AgAlHg2S4 (I-42m, No. 121); PET-OMAD-S (machine-learned potential) (remark: without LO-TO splitting); highest zone-center phonon frequency: 415 cm-1
CdI2-type S2Si, +2.25% uniaxial strain along [11-20], other dimensions held; PBEsol+D3 (remark: without LO-TO splitting); highest zone-center phonon frequency: 562 cm-1; vs expt.: unstrained S2Si (bulk chain structure of edge-sharing tetrahedra, Ibam): highest zone-centre phonon 630 cm⁻¹ (Raman)
SiZn3 (Pmm2, No. 25); DFT (PBEsol) (remark: without LO-TO splitting); highest zone-center phonon frequency: 271 cm-1
Pd5Ta (Cmmm, No. 65); MACE-MPA-0 (machine-learned potential) (remark: without LO-TO splitting); highest zone-center phonon frequency: 202 cm-1